{"compound": "BaTiS3", "space_group": "R3m", "method": "PBEsol", "remark": "doubtful: the gap is so narrow that the bands may be crossed or inverted", "calculated energy gap [eV]": 0.12, "experimental value": "BaTiS3 (quasi-1D hexagonal, P63cm): band gap = 0.28 eV (optical absorption)"}